First-principles data

[DFT-PBEsol] CoPt in Pm-3m, cubic, at 6 GPa (remark: doubtful; without LO-TO splitting): highest zone-center phonon frequency = 221 cm⁻¹
[PET-OMat-S (machine-learned potential)] CrFeCuGa in P4mm, tetragonal, at 16 GPa (remark: doubtful: it relaxed to a cell whose proportions differ from the given one's by over 8%): volume = 11.4 Å³ per atom
[rev-vdW-DF2] elemental sulfur in P3221, trigonal, (0001) plane strained biaxially by +1.5% (remark: without LO-TO splitting): highest zone-center phonon frequency = 478 cm⁻¹ [observed: unstrained S (Fddd): highest zone-centre phonon = 476.8 cm⁻¹ (vibrational spectroscopy below 20 K)]
[DFT-PBE] YAg2B2C in I4/mmm: volume = 13.8 Å³ per atom